Computed values

1. α-Al4SiC4, +3% axial strain in the [1-100] direction: HSE06 volume 11.4 Å^3/atom; vs experimental value: unstrained Al4SiC4 (P63mc): volume 11.20 Å³/atom (298 K, diffraction)
2. Pb3Si11 (I-4m2): PET-OMat-S (machine-learned potential) volume 24.3 Å^3/atom
3. Hf2Ge (I4/mcm), +1% axial strain in the [110] direction: OFR2 volume 18.9 Å^3/atom
4. Ga2AlSbAs2 (C222): PBEsol volume 19.8 Å^3/atom
5. Pd4Ag (R-3m): AM05 volume 14.8 Å^3/atom
6. PbBiO2F (P21/m), +1.5% axial strain in the [001] direction: PBEsol volume 18.2 Å^3/atom
7. SrCu2Se2 (I4/mmm): optPBE-vdW volume 20.8 Å^3/atom
8. Hf3Nb5Ru4 (I4/mmm), -2% axial strain in the [001] direction: r2SCAN volume 17.2 Å^3/atom
9. FeSi-type RuSi (P213), +1% axial strain in the [110] direction: HSE06 volume 12.9 Å^3/atom
10. HfCuSn (P63mc): PBEsol volume 17.9 Å^3/atom
11. NiAu7 (Fm-3m): LDA volume 15.9 Å^3/atom
12. Cs2K2AuCl3 (P4/mmm): r²SCAN+SOC volume 39.3 Å^3/atom
13. RbCsMgBr2Cl2 (I4mm): r2SCAN volume 32.4 Å^3/atom
14. CaV2O6 (C2/m), -4.5% biaxial strain in the (001) plane: PBEsol (remark: doubtful: two programs disagree under PBEsol) volume 14.1 Å^3/atom
15. CdPt2In (Pmm2): PBEsol volume 17.0 Å^3/atom
16. Ti4ZnInC2 (P-6m2): MACE-MPA-0 (machine-learned potential) volume 14.6 Å^3/atom
17. ordered ZnS0.4Se0.6 (Imm2), -1.2% axial strain in the [010] direction: Stillinger-Weber (force field) volume 21.6 Å^3/atom
18. Ga4N3As (P3m1): r2SCAN volume 13.8 Å^3/atom
19. Nb5Ga (P2/m): optPBE-vdW volume 17.7 Å^3/atom
20. half-Heusler NaCdAs: rSCAN volume 23.4 Å^3/atom; vs experimental value: NaCdAs (Pnma): volume 22.71 Å³/atom (diffraction)
21. Ca4O3F2 (C2/m): r²SCAN+D4 volume 15.2 Å^3/atom
22. SiP (R3m): r²SCAN+D3(BJ) volume 20.3 Å^3/atom; vs experimental value: SiP (Cmc21): volume 20.64 Å³/atom (293 K, diffraction)
23. Sc2MnAuC (P4/mmm), at 6 GPa: HSE06 (remark: not the ground state) volume 15.7 Å^3/atom
24. Ta5VN6 (P-6): PET-OMAD-S (machine-learned potential) volume 10.9 Å^3/atom
25. Mo5RuPtAl (Pmm2): PET-OMat-S (machine-learned potential) volume 15.3 Å^3/atom
26. Bi2Te3 (C2/m): MACE-MPA-0+D3(BJ) (machine-learned potential) volume 34.5 Å^3/atom; vs experimental value: Bi2Te3 (R-3m): volume 33.87 Å³/atom (diffraction)
27. MnNi7 (Fm-3m): SevenNet-l3i5 (machine-learned potential) volume 11.0 Å^3/atom
28. VWRhPt (Pmmm): PET-OMat-S (machine-learned potential) volume 14.6 Å^3/atom
29. Zr3ON (R-3): r2SCAN volume 14.4 Å^3/atom
30. TiMn2O6 (P-31m): HSE06 (remark: not the ground state) volume 9.4 Å^3/atom
31. zinc blende GaN (F-43m), at a pressure of 12 GPa: PET-OMat-S (machine-learned potential) volume 11.0 Å^3/atom; vs experimental value: GaN (P63mc) at ambient pressure: volume 11.52 Å³/atom (diffraction)
32. TiNiCuAl (F-43m), ε_biax = -0.5% in the (001) plane: HSE12s volume 12.9 Å^3/atom